DFT results

We ran r2SCAN on KNaO2Zn [C2/c] and found that its softest optical mode frequency at q = 0 (negative if unstable) is 53.54 cm⁻¹.
We ran HISS on dipotassium peroxide (KO) [C2/m] and found that its computed electronic band gap is 4.5 eV.
We ran r2SCAN on Ni2CuIn [P4/mmm] and found that its electron-phonon resistivity at 300 K is 8 micro-ohm cm.
We ran r2SCAN+D3(BJ) on BiSb3SeTe5 [Cm] and found that its ΔE_f is -0.2 eV atom⁻¹.
When FeRuScTi [F-43m] (in the ScZrRuFe lattice) is calculated with AM05+SOC, the net magnetization is 0.1 Bohr magnetons per atom.
When Cd2O4Rb2Sr [C2/m] is calculated with OFR2, the conduction-band effective mass is 0.41 m0.
When Ga3Al5As4P4 [R3m] is calculated with PET-OMAD-S (machine-learned potential), the ΔE_f is -0.4 eV atom⁻¹.
When PtAl3 [P63/mmc] is calculated with r2SCAN+rVV10, the cell volume per atom is 16 A^3/atom.
When arsenopyrite-type FeSSb is calculated with PBEsol (remark: without LO-TO splitting), the highest Γ-point phonon frequency is 430 cm⁻¹.
We ran r2SCAN on wurtzite magnesium selenide [P63mc] (biaxially strained by +2.4% in the (10-10) plane) and found that its softest optical mode frequency at q = 0 (negative if unstable) is 60.11 cm⁻¹, its average κ_L at room temperature is 25.12 W m⁻¹ K⁻¹, its κ_L (⊥ c, 300 K) is 24.29 W m⁻¹ K⁻¹, its lattice thermal conductivity κ_L along c at room temperature is 26.77 W m⁻¹ K⁻¹ and its Tr(κ_L)/3 at room temperature with zero isotopic mass variance is 27.71 W m⁻¹ K⁻¹.
When dititanium carbide (Ti2C) [P-3m1] is calculated with LDA, the computed electronic band gap is 0.0 eV.
When GaAlAsSb [R3m] (+4.5% shear strain between [11-20] and [0001]) is calculated with r2SCAN, the average nearest-neighbor distance is 2.519 Å, the minimum distance from Sb to its nearest neighbors is 2.588 Å and the maximum distance from Sb to its first-shell neighbors is 2.671 Å.
We ran mBEEF on Ba2Cd2Cu2S5 [C2/m] (+2% [001] uniaxial strain) and found that its computed electronic band gap is 1.7 eV. Measurements on unstrained Ba2Cd2Cu2S5 (C2/m) find a band gap of 2.21 eV (UV-vis diffuse reflectance).
We ran HSE06 on CsFH2Sr [P4/mmm] (biaxially strained by +2% in the (001) plane) and found that its computed smallest valence-to-conduction band gap at the same k-point is 3.823 eV.
When rhenium ditelluride (ReTe2) [P63/mmc] is calculated with rVV10, the cell volume per atom is 27 A^3/atom.
We ran PET-MAD-S 1.6 (machine-learned potential) on AcAs4CsKLaLi4 [Cm] and found that its bulk modulus is 29 GPa.
We ran EAM (force field) on AlAuCu [Ama2] (remark: without LO-TO splitting) and found that its highest Γ-point phonon frequency is 258 cm⁻¹.
When Be4HgS5 [I-4m2] (-1% [110] uniaxial strain) is calculated with PBEsol, the total energy per atom referenced to zero strain is 0.452 meV per atom and the applied uniaxial stress (σ > 0 for tension) is -0.896 GPa.
When AgCuF6 [R-3] (biaxially strained by +1.2% in the (11-20) plane) is calculated with AM05 (remark: doubtful: a missing or small moment may come from starting with too little spin, or none), the net magnetization is 0.0 Bohr magnetons per atom.
We ran r2SCAN-L on MoPtAl2 [P4/mmm] (-1% biaxial strain in the (001) plane) and found that its cell volume per atom is 15 A^3/atom.
We ran HSE06 on PbAl2O4 [P6322] and found that its ΔE_f is -2.5 eV atom⁻¹.
When Mg2Zn2S3Te [P3m1] (at 4 GPa) is calculated with r2SCAN0, the computed smallest valence-to-conduction band gap at the same k-point is 2.133 eV.
We ran DD-r2SCANH on Br6TlV [C2/m] and found that its computed smallest valence-to-conduction band gap at the same k-point is 1.222 eV.
We ran rVV10 on H6In2Ti [C2/m] and found that its cell volume per atom is 11 A^3/atom.
We ran HSE06 on Ge3Pb3Si2 [Pmm2] (in the Sn3Ge3Si2 lattice) and found that its DOS near E_F (about ±0.2 eV) is 0.122 states/eV per atom.
We ran HSE06 on Ir4ScY3 [P4/mmm] and found that its ΔE_f is -1.0 eV atom⁻¹.
We ran PBEsol on InLuN2 [I41/amd] and found that its elastic modulus C33 is 319.6 GPa, its elastic modulus C44 is 124.0 GPa, its VRH Poisson's ratio is 0.248, its polycrystalline P-wave velocity is 5.644 km/s, its shear sound speed (polycrystalline) is 3.268 km/s and its Debye temperature Θ_D from the average sound velocity is 459.9 K.
We ran HSE12s on CsCl-type CoFe and found that its net magnetization is 2.5 Bohr magnetons per atom. In experiments on it, the saturation moment per atom is 2.35 μB (CuZn type, 0 K, ordered state).
When Na2S4SbSc [P2/m] is calculated with r2SCAN, the computed electronic band gap is 1.6 eV.
When Ga3InSe4Te2 [Cm] is calculated with CAM-B3LYP+SOC, the cell volume per atom is 30 A^3/atom.
When Mo2N3Ta [R32] is calculated with PBEsol, the bulk modulus is 371 GPa.
We ran PBEsol on FeV2 [Cmcm] (in the Ti2Fe lattice) and found that its computed electronic band gap is 0.0 eV.